Calculated properties

r2SCAN run on Sr₂Bi₂O₂S₃ (space group C2/m, #12), Sb_S defect (10-fold site), 1 in 9 finished: M_tot per cell = 1 μ_B, maximum spin magnetic moment on a single atom = 0.482 μ_B
r2SCAN run on La₄FeOsRh₂Si₈ (space group Cm, #8) finished: density of electronic states g(E) within roughly 0.4 eV on either side of the Fermi level = 0.390 states/eV per atom, mixing energy relative to La₂FeRhSi₄ and La₂OsRhSi₄ in the Amm2 structure = -1.064 meV atom⁻¹
LDA run on SrAg₅In, (100)-oriented film, about 7 Å thick finished: density of electronic states g(E) within roughly 0.2 eV on either side of the Fermi level = 0.363 states/eV per atom
r2SCAN+SOC run on LaPdBi₂ (space group P4/nmm, #129) finished: heat of formation = -0.79 eV/atom
rMS-RPBEl run on YCu₃Al₂ (space group P6/mmm, #191), neutral Yᵢ defect, 54-atom cell, from the pure elements (remark: doubtful: it includes the strain energy of another functional's geometry) finished: formation enthalpy = 1.78 eV
PBEsol+DMFT run on Ca₂CuO₃(100) surface (space group Immm, #71), 6.5 Å film finished: calculated band gap = 0.00 eV [lab value: bulk Ca2CuO3 (Immm): band gap = 1.7 eV (electron spectroscopy)]
vdW-DF2 run on NaMg₂AlS₄ (space group I-42m, #121) finished: atomic volume = 23.6 Å3/atom
r2SCAN+SOC run on Pd2In3 (space group P-3m1), Ga substituting for In (11-fold site), 1 in 27 finished: density of electronic states g(E) within roughly 0.4 eV on either side of the Fermi level = 0.257 states/eV per atom
r2SCAN+D3(BJ) run on InGaSe₂ (space group Imm2, #44), 2D form, 1 layer finished: IP = 6.04 eV
SevenNet-0 (machine-learned potential) run on TaMo₂ (space group P4/mmm, #123) finished: Voigt–Reuss–Hill shear modulus = 30.02 GPa, Hill Young's modulus EH = 86.25 GPa, c11 = 285.5 GPa, c12 = 206.2 GPa, c13 = 195.1 GPa, c33 = 274.1 GPa
HSE06+D3(BJ) run on 6R-TaSe₂ (space group R3m, #160), Au_Ta defect (site 1 of 2), 1 in 8 (remark: doubtful: it includes the strain energy of another functional's geometry) finished: substitution energy = 3.93 eV
HSE06 run on CsBeF3 (space group P212121) finished: calculated band gap = 8.92 eV